Calculated properties

compound; space group; case; method; volume [Å³/atom]; measured
ZnNi9Si2AsO16; R-3m, no. 166; -; r2SCAN+U; 10; -
CuBe2BS4; I-4, no. 82; -; HSE; 14; -
Ca2Hf5O12; P1, no. 1; no spin; HSE; 12; -
CuSbS2; C2/c, no. 15; -; r2SCAN+rVV10; 21; CuSbS2 (Pnma): volume = 20.69 Å³/atom (diffraction)